Simulation summary

MACE-MPA-0 (machine-learned potential) gives corundum-type Mg4Ta2O9 (-2.4% isotropic strain within the (11-20) plane) an energy relative to the unstrained cell of 12.00 meV/atom and a mean in-plane stress, positive in tension of -7.388 GPa. DFT (PBE) predicts that RhCo (space group Fd-3m) has an energy of formation of 0.07 eV per atom. DFT (PBE) gives Pb2ZrSnO6 (space group P4mm) (P4mm chemical order, 33% hetero-pairs) a computed band gap of 2.23 eV. DFT (r2SCAN) predicts that Sr6ZnV2O12 (space group C2/m) has a largest spin moment on one atom of 0.000 μB. DFT (PBEsol) predicts that HfTiSi2O8 (space group I-4) has a computed band gap of 2.50 eV. hybrid DFT (HSE06) gives Ge2Bi2Te5 (space group Cm) (+3% isotropic strain within the (010) plane) a computed band gap of 0.52 eV. SevenNet-l3i5 (machine-learned potential) gives InGaZnO4 (space group R3m) a volume of 12.2 Å³ per atom. HSE06@PBE gives ordered Sn0.5Si0.5O2 (space group P2_1) (-0.75% [001] uniaxial strain) a computed band gap of 4.96 eV. hybrid DFT (HSE06) predicts that zinc-blende InP (space group F-43m) (+1% biaxial strain in the (001) plane) has a computed smallest direct gap of 1.212 eV. As measured, unstrained InP (zincblende, F-43m) has a band gap of 1.34 eV (300 K, direct). DFT (PBEsol) gives SrIrCd4 (space group Pmma) (-1.5% isotropic strain within the (001) plane) a lattice constant a of 8.405 Å, a lattice constant b of 4.256 Å, a lattice constant c of 7.607 Å, a density of 8.902 g/cm³, a mean distance to the nearest neighbour of 2.775 Å and a shortest distance from Cd to its first shell of neighbours of 2.639 Å. r2SCAN+D3(BJ) predicts that Sb3InO4Se2 (space group Amm2) has a density of states within about 0.2 eV of the Fermi level of 0.054 states/eV per atom. SevenNet-l3i5 (machine-learned potential) predicts that karrooite (MgTi2O5) (space group Cmcm) (-1% isotropic strain within the (001) plane) has a volume of 11.6 Å³ per atom. Experimentally, unstrained MgTi2O5 (Cmcm) has a volume of 11.37 Å³/atom (diffraction). DFT (PBE) predicts that Na6BiAs (space group P4/mmm) has a bulk modulus of 21 GPa. DFT (PBE) predicts that cubic CaSnO3 (remark: doubtful) has a hole mass (harmonic mean over directions) of 1.035 m_e. rev-vdW-DF2 gives a 2D slab of BN (+2% in-plane biaxial strain) (remark: without LO-TO splitting) a top optical phonon of 1236 cm⁻¹. DFT-LDA predicts that ZrSi7C8 (space group P3m1) has a hole mass (harmonic mean over directions) of 0.995 m_e. DFT (PBE) predicts that Ba4Hf2ZrTiO12 (space group I4mm) (-1.5% [100] uniaxial strain, lateral dimensions fixed) has a mean electron mass of 0.71 electron masses. DFT (PBE) gives a 2D slab of ordered In0.5Ga0.5Te a mean in-plane Young's modulus of the sheet of 44.58 N/m. MACE-MPA-0 (machine-learned potential) gives Ta3Ni2Si (space group Fd-3m) a volume of 14.6 Å³ per atom. DFT (PBEsol) predicts that Li8SnO6 (space group R-3) (+2% isotropic strain within the (10-10) plane) has a volume of 9.0 Å³ per atom. When unstrained Li8SnO6 (R-3) is measured, the volume is 8.77 Å³/atom (diffraction). DFT (PBE) predicts that thortveitite-type Mn2P2O7 (+1% isotropic strain within the (100) plane) has a net moment of 0.91 μB per atom. AM05 gives CuAlO2 (space group P3m1) (remark: doubtful) a density of states within about 0.2 eV of the Fermi level of 0.234 states/eV per atom. DFT (r2SCAN) predicts that Ag6GaSb (space group Pmm2) (-2.25% uniaxial strain along [100]) has a longest distance from Ag to its first shell of neighbours of 3.253 Å and a mean transverse strain of 0.962 %. PET-OMat-S (machine-learned potential) predicts that Nb2AlC MAX phase (space group P63/mmc) (+2% biaxial strain in the (11-20) plane, other dimensions held) has an energy relative to the unstrained cell of 13.57 meV/atom and a mean in-plane stress, positive in tension of 7.030 GPa. DFT (PBEsol) predicts that B1 TaC (-2% [111] uniaxial strain) has a density of states within about 0.2 eV of the Fermi level of 0.307 states/eV per atom, a mean Fermi velocity of 9.604 10⁵ m/s, an energy relative to the unstrained cell of 5.967 meV/atom and a uniaxial stress, positive in tension of -8.854 GPa. rev-vdW-DF2 predicts that Ge4S2SeTe (space group Pm) (-1% [100] uniaxial strain) has a longest distance from Se to its first shell of neighbours of 2.611 Å and a mean transverse strain of 0.306 %. PET-OMAD-S (machine-learned potential) gives GaAlO3 (space group R3c) (+1.5% (10-10) biaxial strain, out-of-plane dimension fixed) an energy relative to the unstrained cell of 6.522 meV/atom and a mean in-plane stress, positive in tension of 7.309 GPa. PBE+U predicts that SrCoAsO5 (space group C2) has a largest spin moment on one atom of 2.930 μB. DFT (PBE) gives zinc-blende ZnS (space group F-43m) (-0.5% biaxial strain in the (001) plane) an energy relative to the unstrained cell of 0.218 meV/atom and a mean in-plane stress, positive in tension of -0.346 GPa. MACE-MPA-0 (machine-learned potential) gives Mg2ScAl3O8 (space group R-3m) (remark: without LO-TO splitting) a top optical phonon of 690 cm⁻¹. DFT (PBE) predicts that BaHgO2 (space group R-3m) (+2.4% [1-100] uniaxial strain) has an energy relative to the unstrained cell of 1.704 meV/atom and a uniaxial stress, positive in tension of 1.014 GPa. DFT (r2SCAN) predicts that Cd2ZnSeTe2 (space group P3m1) has a volume of 30.6 Å³ per atom.